First-principles data

* HfOS (P213): DFT (PBE) density 8.146 g cm⁻³, mean nearest-neighbor separation 2.244 angstrom, a 5.695 angstrom, mean distance d_avg of the 3 nearest atoms from the Hf site 2.080 angstrom [lab value: a = 5.682 Å (single crystal, X-ray diffraction)]
* rock-salt GaN (Fm-3m): DFT (PBE) density 7.143 g cm⁻³, mean nearest-neighbor separation 2.135 angstrom, a 4.270 angstrom, shortest Ga–X distance (X any atom) 2.135 angstrom [lab value: GaN (P63mc): density = 6.15 g/cm³ (298 K)]
* Mo2AlC MAX phase (P63/mmc): DFT (PBE) density 7.172 g cm⁻³, mean nearest-neighbor separation 2.287 angstrom, a 3.025 angstrom, c 13.49 angstrom, mean distance d_avg of the 3 nearest atoms from the Mo site 2.120 angstrom
* ordered Nb0.25Ta0.75Ge (Pmmm): DFT (PBE) density 11.30 g cm⁻³, mean nearest-neighbor separation 2.663 angstrom, a 3.539 angstrom, unit-cell parameter b 4.831 angstrom, c 7.963 angstrom, mean distance d_avg of the 4 nearest atoms from the Ge site 2.664 angstrom
* ordered CdS0.2Se0.8 (R-3m): DFT (PBEsol) density 6.905 g cm⁻³, mean nearest-neighbor separation 2.788 angstrom, a 3.952 angstrom, c 48.55 angstrom, mean distance d_avg of the 6 nearest atoms from the Cd site 2.797 angstrom
* Pb2HfSnO6 (Amm2): DFT (PBEsol) density 9.673 g cm⁻³, mean nearest-neighbor separation 2.134 angstrom
* AlN: DFT-LDA density 3.313 g cm⁻³, mean nearest-neighbor separation 1.880 angstrom, a 3.095 angstrom, c 4.953 angstrom, mean distance d_avg of the 4 nearest atoms from the Al site 1.883 angstrom [lab value: density = 3.255 g/cm³ (ceramic, 98-99.8% purity), a = 3.11, c = 4.979 Å (hexagonal)]
* BiAlPAs (Pmm2): DFT (PBEsol) density 5.235 g cm⁻³, mean nearest-neighbor separation 2.499 angstrom, a 4.044 angstrom, unit-cell parameter b 4.269 angstrom, c 6.280 angstrom, mean distance d_avg of the 4 nearest atoms from the Bi site 2.803 angstrom